First-principles data

When tetragonal BiOCl (space group P4/nmm) (+1% uniaxial strain along [001]) is calculated with MACE-MPA-0+D3(BJ) (machine-learned potential), the strain-induced change in total energy is 0.216 meV/atom and the σ_uniaxial (tensile > 0) is 0.363 GPa. When ferroelectric orthorhombic ZrO₂ (uniaxial strain ∥ [001]: +2.4%) is calculated with PET-OMAD-S (machine-learned potential), the strain-induced change in total energy is 6.395 meV/atom and the σ_uniaxial (tensile > 0) is 7.663 GPa. When VTa₃S₁₀ (space group #38) is calculated with r2SCAN, the V/N is 27.8 Å³ per atom. When GeSi₆C₇ (space group #160) is calculated with PET-OMAD-S (machine-learned potential), the incompressibility is 208 GPa. We ran PBEsol on CoSe (space group P63/mmc) (at 3 GPa) (remark: without LO-TO splitting) and found that its top zone-centre optical mode is 266 cm⁻¹. When Co₈IrTa₂Ti (space group #8) (biaxially strained by +1% in the (001) plane) is calculated with PBE, the calculated electronic band gap is 0.00 eV. We ran LDA on VSn₂Te₃S₂Se (space group #156) and found that its V/N is 24.5 Å³ per atom. We ran PBEsol on AlFe₂Mn (space group #139) and found that its unit cell dimension a is 3.974 angstrom, its lattice constant c is 5.610 angstrom, its ρ is 7.258 g/cc and its average distance from each atom to its closest neighbor is 2.432 angstrom. In the lab, unstrained LaVO3 (distorted perovskite, Pnma) shows an ordered moment of 1.3 μB (for V, neutron scattering). When LaVO3 (space group Pnma) (-1% biaxial strain in the (001) plane) is calculated with PBE, the density of states N(E) averaged over approximately EF ± 0.4 eV is 0.491 states/eV per atom, the spin polarization near the Fermi level is 96.04 %, the largest single-site spin moment (m_max) is 1.752 Bohr magnetons, the strain-induced change in total energy is 2.044 meV/atom and the average in-plane stress (σxx + σyy)/2 (tensile > 0) is -2.401 GPa. We ran PBE+D3(BJ) on ordered In₀.₂₅Ga₀.₇₅Se (space group #156) and found that its C13 is 11.63 GPa, its C33 is 36.35 GPa, its C44 is 10.78 GPa and its νH is 0.245. We ran PBE on antifluorite Rb₂Se (space group #225) (under biaxial strain of +2.4% in the (110) plane, other dimensions fixed) and found that its εs is 7.0. When Ga₅InN₆ (space group #8) (under biaxial strain of -1.5% in the (001) plane, other dimensions fixed) is calculated with GFN1-xTB (tight binding), the strain-induced change in total energy is 4.306 meV/atom and the average in-plane stress (σxx + σyy)/2 (tensile > 0) is -3.488 GPa. When NbTiS₄ (space group #115) is calculated with PBE, the density of states N(E) averaged over approximately EF ± 0.2 eV is 0.671 states/eV per atom, the spin polarization near the Fermi level is 92.44 % and the largest single-site spin moment (m_max) is 0.552 Bohr magnetons. We ran PBEsol on MgZnO2 (space group Pmn21) (at 5 GPa) and found that its V/N is 11.4 Å³ per atom. We ran SevenNet-l3i5 (machine-learned potential) on NbTi₂N₃ (space group #164) and found that its C44 is 141.3 GPa, its νH is 0.320, its aggregate compressional wave velocity VP is 8.311 km/s, its polycrystalline transverse sound velocity is 4.279 km/s and its ΘD (elastic) is 660.6 K. We ran PBE on Pb3ZrTi2O9 (space group P4/mmm) and found that its direction-averaged hole mass mh (harmonic mean) is 0.422 m_e.